DFT results

DFT (r2SCAN) run on Ag7Mg (space group P-6m2) finished: volume = 17.4 Å³/atom
RPBE run on orthorhombic Li2HOI (space group Pnma) finished: volume = 21.2 Å³/atom; vs expt.: volume = 19.12 Å³/atom (diffraction)